First-principles data

Q: What does an estimate of Eu²⁺'s light (r2SCAN+U ΔSCF and a learned potential's force constants, scaled to measurement) give for SrAl2S4 (P4/nbm)?
A: The estimated Eem(Eu²⁺, 5d → 4f) is 2.73 eV.

Task: estimate the r2SCAN+rVV10 result for LaAu₂ (Imma, orthorhombic).
Answer: mass density 12.53 g/cm3, cohesive energy (E_coh) 4.81 eV atom⁻¹ and DOS at EF 0.77 per eV per atom

Task: estimate the HSE06+D3 result for BiSbBr₆ (R3, rhombohedral).
Answer: net spin moment 0.00 μB per atom

Task: estimate the PBE result for YGa2 (P6/mmm).
Answer: formation energy per atom -0.67 eV atom⁻¹
In the lab, it shows a formation enthalpy of -0.706 eV per atom (give or take 0.024, by direct synthesis calorimetry).

Q: What does r²SCAN give for Na₃AgO₂ (Ibam, orthorhombic)?
A: The net spin moment is 0.00 μB per atom.

Task: estimate the r2SCAN+rVV10 result for zirconium(I) chloride (R3̄m, rhombohedral).
Answer: formation energy per atom -1.58 eV atom⁻¹
In experiments on it, the formation enthalpy is -63 kcal/mol (single crystal, 298.15 K).

Task: estimate the r²SCAN result for the (001) surface of ZrIr5AuAl3 (P4/mmm).
Answer: γ_surf 1.93 J/m^2

Task: estimate the r²SCAN result for BiCd₂O₂(PO₄) (Pnma, orthorhombic).
Answer: mass density 6.67 g/cm3, energy above the convex hull of competing phases 15 meV/atom and cohesive energy (E_coh) 4.27 eV atom⁻¹